We ran r2SCAN meta-GGA on Cu2ZnGa2Se5 [Cm] and found that its lowest ω_opt(Γ) (< 0 if imaginary) is 48.79 cm-1.
When Tl2SBr5Cl [I4mm] is calculated with DFT-LDA, the electron band mass is 0.28 m0.
When HfNiGe2 [P4/nmm] is calculated with PET-OMat-S (machine-learned potential), the cell volume per atom is 16 Å³ per atom.
When TiFeB2 [Amm2] is calculated with DFT (PBEsol), the net magnetic moment μ is 0.4 μB per atom.
We ran DFT-LDA on K2PbGeBr6 [R3] (at 1.5 GPa) and found that its lowest ω_opt(Γ) (< 0 if imaginary) is 37.44 cm-1.
When Ga5AlAs2Sb4 [P3m1] (on the lattice of Ga5AlP2Sb4) is calculated with PET-OMAD-S (machine-learned potential), the lowest ω_opt(Γ) (< 0 if imaginary) is 29.32 cm-1.
We ran HSE06 hybrid DFT on Cs2AgTaSe4 [Fddd] (+1% uniaxial strain along [010]) and found that its calculated minimum direct energy gap is 3.091 eV.
When Cs2Li2Cd2Te3Se [C2] is calculated with DFT (PBEsol), the hole eff. mass (directional harmonic avg.) is 0.445 m0, the isotropic shear modulus μ (Hill approximation) is 12.25 GPa, the E_VRH is 30.77 GPa, the highest zone-center phonon frequency of the computed cell is 304.3 cm-1, the mixing enthalpy with respect to I-4m2 CsLiCdTe2 and I-4m2 CsLiCdSe2 is 6.502 meV atom⁻¹ and the Poisson's ratio (Hill) is 0.255.
When CoCu [Pm-3m] is calculated with PET-OMat-S (machine-learned potential), the cell volume per atom is 11 Å³ per atom.
When CrGe2 [I4/mmm] (on the lattice of CrSi2) is calculated with LAK, the average DOS within approximately ±0.2 eV of the Fermi level is 0.091 states/eV per atom.
When TaPb2CGe2 [I-4m2] is calculated with HSE06 hybrid DFT, the ΔEf is 1.1 eV atom⁻¹.
When BaPdO3 [P63mc] (+1.2% uniaxial strain along [11-20]) is calculated with r2SCAN+D3(BJ)-ATM+SOC, the E(ε) − E(0) is 0.732 meV atom⁻¹ and the uniaxial stress σ (positive in tension) is 1.294 GPa.
When TiMnCoGe [F-43m] is calculated with B3PW91, the cell volume per atom is 12 Å³ per atom.
We ran r2SCAN+D3(BJ)-ATM on Ti2SnS2Se4 [P3m1] and found that its ΔEf is -1.1 eV atom⁻¹.
We ran DFT (PBEsol) on Si [Ia-3] (-0.8% biaxial strain in the (001) plane) and found that its calculated electronic band gap is 0.0 eV. When unstrained Si (BC8, Ia-3) is measured, the band gap is 0.03 eV (direct).
When body-centered cubic K (+1% biaxial strain in the (001) plane) is calculated with AM05, the cell volume per atom is 74 Å³ per atom. As measured, unstrained K (Im-3m) has a volume of 72.23 Å³/atom (78 K, diffraction).